{"compound": "Ti2NbMo3N6", "space_group": "R3, no. 146", "method": "PBEsol", "density of states within about 0.4 eV of the Fermi level [states/eV per atom]": 0.339, "shear modulus (Hill average) [GPa]": 220.3, "Young's modulus (Hill average) [GPa]": 544.1, "elastic constant C11 [GPa]": 544.7, "elastic constant C12 [GPa]": 225.4, "elastic constant C13 [GPa]": 189.6}
{"compound": "CaLa7Zn2", "space_group": "Amm2", "method": "PBEsol", "density of states within about 0.4 eV of the Fermi level [states/eV per atom]": 1.357, "highest zone-centre vibration of the computed cell [cm⁻¹]": 151.6, "energy of mixing from Ca4Zn and La4Zn in the I4/mmm structure [meV/atom]": 30.61}
{"compound": "Li3InMn4Sn4", "space_group": "I4mm", "method": "rev-vdW-DF2", "density of states within about 0.4 eV of the Fermi level [states/eV per atom]": 0.720, "spin polarisation near the Fermi level [%]": -24.90, "largest spin moment on one atom [μB]": 3.345}
{"compound": "Hf3ZrTi2N6", "space_group": "P4/mmm, no. 123", "method": "r²SCAN", "density of states within about 0.4 eV of the Fermi level [states/eV per atom]": 0.373}
{"compound": "CNb2", "space_group": "P-3m1, no. 164", "method": "r²SCAN", "density of states within about 0.4 eV of the Fermi level [states/eV per atom]": 0.416, "highest zone-centre vibration of the computed cell [cm⁻¹]": 637.0}
{"compound": "C2H3HgClN", "space_group": "P21/m, no. 11", "method": "r2SCAN+D3(BJ)", "density of states within about 0.4 eV of the Fermi level [states/eV per atom]": 0.095}
{"compound": "TaAs2", "space_group": "P6222, no. 180", "method": "HSE06", "density of states within about 0.4 eV of the Fermi level [states/eV per atom]": 0.434, "highest zone-centre vibration of the computed cell [cm⁻¹]": 221.0}
{"compound": "AlB2-type VB2", "space_group": "P6/mmm", "method": "r2SCAN+rVV10", "density of states within about 0.4 eV of the Fermi level [states/eV per atom]": 0.368}
{"compound": "ordered Zr2.5Ti0.5Sn", "space_group": "I4/mmm, no. 139", "method": "HISS", "density of states within about 0.4 eV of the Fermi level [states/eV per atom]": 0.810, "highest zone-centre vibration of the computed cell [cm⁻¹]": 199.4, "energy of mixing from Ti3Sn and Zr3Sn in the Pm-3m structure [meV/atom]": 21.72}
{"compound": "YScAg3", "space_group": "Cmcm, no. 63", "method": "r2SCAN-L", "density of states within about 0.4 eV of the Fermi level [states/eV per atom]": 0.694}
{"compound": "Zr6Ta3Ir2Rh", "space_group": "Cmmm, no. 65", "method": "PBEsol", "density of states within about 0.4 eV of the Fermi level [states/eV per atom]": 0.898, "highest zone-centre vibration of the computed cell [cm⁻¹]": 217.2, "energy of mixing from Zr2TaRh and Zr2TaIr in the P4/mmm structure [meV/atom]": -4.422}
{"compound": "Y3ZnHgIn", "space_group": "I4/mmm", "method": "HSE06", "density of states within about 0.4 eV of the Fermi level [states/eV per atom]": 0.561, "highest zone-centre vibration of the computed cell [cm⁻¹]": 173.2}
{"compound": "TiMoGeC3", "space_group": "P3m1, no. 156", "system": "+1.6% biaxial strain in the (0001) plane, other dimensions held", "method": "OFR2", "density of states within about 0.4 eV of the Fermi level [states/eV per atom]": 0.196}
{"compound": "W2AgCuAl8", "space_group": "P312, no. 149", "method": "r2SCAN+rVV10", "density of states within about 0.4 eV of the Fermi level [states/eV per atom]": 0.482}
{"compound": "LaFeSi2", "space_group": "C2/m, no. 12", "method": "MS0", "density of states within about 0.4 eV of the Fermi level [states/eV per atom]": 0.742}
{"compound": "ZrV2Mo3", "space_group": "P2/m", "method": "optB88-vdW", "density of states within about 0.4 eV of the Fermi level [states/eV per atom]": 1.021}
{"compound": "SrCaY2Au4Zn4", "space_group": "C2/m, no. 12", "method": "SOGGA", "remark": "doubtful: the average over energy may be far from the value at the Fermi level itself, and can even change the other way", "density of states within about 0.4 eV of the Fermi level [states/eV per atom]": 0.624}
{"compound": "RuZr", "space_group": "R-3m, no. 166", "method": "r²SCAN", "density of states within about 0.4 eV of the Fermi level [states/eV per atom]": 0.310, "shear modulus (Hill average) [GPa]": 89.67, "Young's modulus (Hill average) [GPa]": 233.0, "elastic constant C11 [GPa]": 306.5, "elastic constant C12 [GPa]": 126.6, "elastic constant C13 [GPa]": 147.1}
{"compound": "Hf2Ta3NbN6", "space_group": "P-6m2, no. 187", "method": "r2SCAN+rVV10", "density of states within about 0.4 eV of the Fermi level [states/eV per atom]": 0.263}
{"compound": "Zr3O", "space_group": "R-3c, no. 167", "method": "HSE06", "density of states within about 0.4 eV of the Fermi level [states/eV per atom]": 0.335}
{"compound": "B1 InN", "method": "WC", "density of states within about 0.4 eV of the Fermi level [states/eV per atom]": 0.147}
{"compound": "PtMg2", "space_group": "Fm-3m, no. 225", "method": "MS-PBEl", "remark": "doubtful", "density of states within about 0.4 eV of the Fermi level [states/eV per atom]": 0.317}
{"compound": "Ti5NbC3N3", "space_group": "P3m1, no. 156", "method": "PBEsol", "density of states within about 0.4 eV of the Fermi level [states/eV per atom]": 0.331, "shear modulus (Hill average) [GPa]": 203.5, "Young's modulus (Hill average) [GPa]": 494.6, "elastic constant C11 [GPa]": 556.6, "elastic constant C12 [GPa]": 144.5, "elastic constant C13 [GPa]": 168.5}
{"compound": "MnGa4", "space_group": "Im-3m", "system": "+2% biaxial strain in the (111) plane, other dimensions held", "method": "PBEsol", "density of states within about 0.4 eV of the Fermi level [states/eV per atom]": 0.408, "highest zone-centre vibration of the computed cell [cm⁻¹]": 339.4, "largest spin moment on one atom [μB]": 1.165, "energy relative to the unstrained cell [meV/atom]": 9.852, "mean in-plane stress, positive in tension [GPa]": 4.475, "experiment": "MnGa4 (Im-3m): ordered moment = 0.8 μB (for Mn, at 1.5 K, by neutron powder diffraction, on a polycrystal)"}
{"compound": "Nb2RuZn", "space_group": "P4/mmm", "method": "HSE06", "density of states within about 0.4 eV of the Fermi level [states/eV per atom]": 0.565, "highest zone-centre vibration of the computed cell [cm⁻¹]": 233.0}
{"compound": "TiNb3Ru", "space_group": "R3m, no. 160", "method": "SCAN", "density of states within about 0.4 eV of the Fermi level [states/eV per atom]": 0.896}
{"compound": "CrRu2Pb", "space_group": "R-3m", "system": "on the lattice of CrRu2Sn", "method": "WC", "density of states within about 0.4 eV of the Fermi level [states/eV per atom]": 0.475, "largest spin moment on one atom [μB]": 2.329}
{"compound": "Sr4Sn4AsP3", "space_group": "Cm, no. 8", "method": "PBEsol", "remark": "doubtful", "density of states within about 0.4 eV of the Fermi level [states/eV per atom]": 0.409}
{"compound": "HfZr2O3", "space_group": "P-62c, no. 190", "method": "r²SCAN", "density of states within about 0.4 eV of the Fermi level [states/eV per atom]": 0.041, "highest zone-centre vibration of the computed cell [cm⁻¹]": 551.2, "energy of mixing from ZrO and HfO in the P-62m structure [meV/atom]": 8.239}
{"compound": "La3Y2LuSb3Bi3", "space_group": "Cm, no. 8", "method": "PBEsol", "density of states within about 0.4 eV of the Fermi level [states/eV per atom]": 0.194}
{"compound": "Hf3Zr2TiAu3Cu3", "space_group": "Cmm2, no. 35", "method": "PBEsol", "remark": "doubtful: it relaxed to a cell whose proportions differ from the given one's by over 8%", "density of states within about 0.4 eV of the Fermi level [states/eV per atom]": 0.538, "shear modulus (Hill average) [GPa]": 62.15, "Young's modulus (Hill average) [GPa]": 163.1, "highest zone-centre vibration of the computed cell [cm⁻¹]": 238.2, "energy of mixing from HfTiAuCu and HfZrAuCu in the P4mm structure [meV/atom]": 8.861, "Poisson's ratio (Hill average)": 0.312}
{"compound": "Ba4Pt2ZnCuSb4", "space_group": "Imm2, no. 44", "system": "-3% uniaxial strain along [001], other dimensions held", "method": "r²SCAN", "density of states within about 0.4 eV of the Fermi level [states/eV per atom]": 0.232, "energy relative to the unstrained cell [meV/atom]": 10.22, "uniaxial stress, positive in tension [GPa]": -3.757}